| Formula | Space group | Case | Method | Remark | Result | measured |
|---|---|---|---|---|---|---|
| tantalum cobalt germanide TaCo4Ge5 | P4/mmm, no. 123 | - | WC | - | density of states within about 0.2 eV of the Fermi energy 0.786 states/eV per atom; spin polarization ratio near the Fermi energy -44.35 %; largest single-site spin moment (m_max) 0.717 Bohr magnetons | - |
| Ir4 La2 N1 O1 Si4 | P4/mmm, no. 123 | - | MACE-MPA-0 (machine-learned potential) | - | elastic stiffness constant C44 67.94 GPa; ν (Hill average) 0.324; v_L (polycrystal) 5.171 km s⁻¹; S-wave velocity of the polycrystalline material 2.636 km s⁻¹; Θ_D (elastic) 347.3 K | - |
| Ba3TiAl2O9 | P-3m1 | - | GAM | - | density of states within about 0.4 eV of the Fermi energy 0.759 states/eV per atom | - |
| MnFePtCo intermetallic | Imm2, no. 44 | ε_[100] = -3.6%, uniaxial | LDA | - | net magnetic moment μ 0.00 μB/atom | - |
| Ba4Ni | Pm-3m | - | LDA | doubtful: it includes the strain energy of another functional's geometry | ΔE_f 0.10 eV per atom | - |
| indium copper oxide InCu7O4 | C2/m, no. 12 | - | r²SCAN | - | conduction-band effective mass 0.21 m_e | - |
| scandium titanium tantalum oxide ScTiTaO6 | P-31c, no. 163 | - | GGA-PBEsol | - | theoretical E_g 2.94 eV | - |
| SrCoIn intermetallic | Pnma, no. 62 | - | LDA | - | density of states within about 0.4 eV of the Fermi energy 0.995 states/eV per atom | - |
| calcium arsenide CaAs | P-62m, no. 189 | - | GGA-PBEsol | - | average volume per atom 25.6 Å³/atom | volume = 26.39 Å³/atom (diffraction) |
| Au2CdGeS4 | Pmn21 | on the lattice of Ag2CdGeS4 | GGA-PBEsol | - | E_onset (α = 10 μm⁻¹) 2.135 eV; reflectance at 589 nm 33.07 %; refractive index at a wavelength of 589 nm 3.657; refractive index at a wavelength of 193 nm 1.877; imaginary refractive index (193 nm) 1.897 | - |
| S1 Sc2 Te2 | Cm, no. 8 | - | rev-vdW-DF2 | - | average volume per atom 26.1 Å³/atom | - |
| sodium yttrium cobalt oxide NaYCo4O8 | F-43m, no. 216 | - | CHGNet 0.3.0 (machine-learned potential) | - | average volume per atom 11.9 Å³/atom | - |
| copper iron oxide CuFeO2 | P6_3/mmc, no. 194 | magnetic configuration: parallel | WC | - | net magnetic moment μ 0.26 μB/atom | CuFeO2 (delafossite, rhombohedral, R-3m): saturation moment per atom = 1.25 μB (powder, in a saturating field, 8 K, pulsed-field magnetization) |
| CrRh4NiAl2 | P4/mmm | - | r²SCAN | doubtful | ΔE_f -0.61 eV per atom | - |
| Mn3Pd4In intermetallic | I4/mmm, no. 139 | under 4 GPa pressure | GGA-PBEsol | not the ground state | net magnetic moment μ 1.60 μB/atom | - |
| gold mercury indium sulfide AuHg2InS4 | Cm, no. 8 | - | r²SCAN | - | average volume per atom 25.4 Å³/atom | - |